First-principles data

When Rb$_{2}$Au$_{6}$Se$_{3}$S (No. 8) is calculated with r2SCAN, the hole eff. mass (directional harmonic avg.) is 0.464 m_e, the arithmetic mean of the Voigt and Reuss shear moduli is 5.46 GPa, the modulus of elasticity (Hill average) is 14.53 GPa, the Poisson's ratio ν$_{H}$ in the Hill approximation is 0.331 and the longitudinal sound velocity v$_{l}$ (polycrystalline) is 1.679 km s⁻¹. When Si$_{2}$SnGe (No. 9) (ε_[001] = +2%, uniaxial) is calculated with r2SCAN, the elastic strain energy is 3.835 meV per atom and the uniaxial tensile stress (negative in compression) is 2.560 GPa. When K$_{2}$SnSeTe (No. 11) is calculated with PBEsol, the volume per atom is 38.2 Å^3/atom. We ran rVV10 on NiAlF$_{6}$ (No. 12) (lattice parameters set to PtAlF$_{6}$ values) and found that its highest spin magnetic moment among all atomic sites is 0.871 μB. We ran SevenNet-l3i5 (machine-learned potential) on Sr$_{2}$MnO$_{4}$ (No. 139) (-1.2% isotropic strain within the (100) plane) (remark: not the ground state) and found that its volume per atom is 13.2 Å^3/atom. Experiment gives unstrained Sr2MnO4 (I4/mmm) a volume of 12.80 Å³/atom (diffraction). When YSc3 (P63/mmc) is calculated with r2SCAN, the volume per atom is 26.9 Å^3/atom. When CdPtH$_{6}$ (No. 148) (lattice parameters set to PdPtH$_{6}$ values) is calculated with LDA, the calculated bandgap energy is 0.69 eV. When Rb$_{5}$HBr$_{3}$F (No. 8) is calculated with r2SCAN+SOC, the electron effective mass is 0.76 m_e.